Simulation summary

crystal; space group; system; method; remark; mean atomic volume [Å³ per atom]; measured
Ba2HfGeO6; #123; -; MS1; -; 13.2; -
C6H4ClNO2; #1; at 4 GPa; rVV10; -; 9.3; C6H4ClNO2 (P1) at ambient pressure: volume 11.08 Å³/atom (90 K, diffraction)
C5FeO5; C2/c; at 0.5 GPa; rVV10; -; 14.6; C5FeO5 (C2/c) at ambient pressure: volume 16.01 Å³/atom (diffraction)
Sr5LaN4; C2/m; -; DFT-PBEsol; -; 23.4; -
Zr-Pd-Mn-Al compound Zr2PdMn3Al2; #156; -; r2SCAN+rVV10; -; 17.2; -
Pb2SnSTe2; I4/mmm; at 3 GPa; DFT-PBEsol; -; 28.8; -
L12 Pt3Al; -; +1% biaxial strain in the (111) plane; PET-MAD-S 1.6 (machine-learned potential); -; 15.0; -
Zr-Sn compound Zr5Sn4; #193; -; DFT (r2SCAN); -; 22.3; -
C10H12As2O4; #2; -; r2SCAN+D3(BJ)-ATM; -; 10.8; -
manganese cobalt boride Mn2Co21B6; #225; +0.75% biaxial strain in the (001) plane; DFT (r2SCAN); doubtful; 9.8; -
strontium nickel hydride SrNiH6; #166; -; WC; -; 8.9; -
potassium lanthanum indium chloride KLaIn2Cl6; #146; -; MACE-MPA-0 (machine-learned potential); -; 36.8; -